Computed values

PBEsol gives face-centered cubic Ta a volume per atom of 18 Å^3/atom. In experiments on Ta (P-421m), the volume is 18.44 Å³/atom (295 K, diffraction).
PBE+D3 predicts that HgZn₅S₄Se₂ (Cm, #8) (remark: doubtful: it includes the strain energy of another functional's geometry) has a ΔEf of -0.8 eV atom⁻¹.
LDA predicts that MgCdZn₂O₄ (Pm, #6) (under biaxial strain of +1.6% in the (001) plane) has a hole eff. mass (directional harmonic avg.) of 0.413 m_0.
r2SCAN gives W₃MoS₄Se₄ (P6̄m2, #187) (remark: doubtful: it includes the strain energy of another functional's geometry) a ΔEf of -0.8 eV atom⁻¹.